PBEsol+SOC gives ordered Hf0.5Zr0.5IrCoIn (P-4m2) (under biaxial strain of -1.6% in the (001) plane) a density of states within about 0.2 eV of the Fermi level of 0.487 states/eV per atom, a largest spin moment on one atom of 0.892 μB and a largest orbital moment on one atom, in size of 0.018 μB.

PBEsol gives LuNiPb (P63mc) (at 4 GPa) a density of states within about 0.2 eV of the Fermi level of 0.657 states/eV per atom.

PBEsol predicts that Ti3CrTe6 (R-3) has a transverse speed of sound in a polycrystal of 2.523 km/s and an elastic Debye temperature of 290.0 K.

PBEsol predicts that ordered MgS0.125Se0.875 (P3m1) (under biaxial strain of -3% in the (0001) plane) has a hole mass (harmonic mean over directions) of 0.673 m_e, an energy relative to the unstrained cell of 11.52 meV/atom and a mean in-plane stress, positive in tension of -2.448 GPa.

r2SCAN+rVV10 predicts that HfTiMoPd (P4mm) has an energy of formation of -0.45 eV per atom.

r2SCAN predicts that WMn2B4 (Immm) (under biaxial strain of +1.5% in the (010) plane) has a net moment of 0.62 μB per atom.

PET-OMat-S (machine-learned potential) predicts that trirutile magnesium ditantalate ([110] axis strained uniaxially by +1.5%) has a volume of 11.9 Å³ per atom. In experiments on unstrained MgTa2O6 (P42/mnm), the volume is 11.38 Å³/atom (diffraction).

r2SCAN+D3(BJ) predicts that C12H12Cl4N2Pd (P-1) has an energy of formation of -0.24 eV per atom.

vdW-DF gives MnP-type palladium monogermanide (pressurized to 5 GPa) a density of states within about 0.2 eV of the Fermi level of 0.240 states/eV per atom.

PBEsol+DMFT predicts that Mn2PdNi6 (C2/m) has a largest lasting moment of a d shell in the paramagnet of 3.602 μB and a largest instantaneous moment of a d shell of 3.747 μB.

PBEsol predicts that Y2Au4In3 (P-3m1) has a volume of 21.0 Å³ per atom.

mBEEF gives Cr3Rh13 (Amm2) a net moment of 0.31 μB per atom.

PBEsol predicts that In3B2SbAs4 (Imm2) ([100] axis strained uniaxially by -3.6%) has a theoretical band gap of 0.00 eV.

PET-MAD-S 1.6 (machine-learned potential) predicts that AuZn5Ga4 (R-3m) has a volume of 16.2 Å³ per atom.

r2SCAN gives Zr2Rh4CoNi (Cmmm) an energy of formation of -0.57 eV per atom.

HSE06 gives ordered K0.5Na0.5TlCl4 (I-4) ([100] axis strained uniaxially by -1%) a theoretical band gap of 3.49 eV.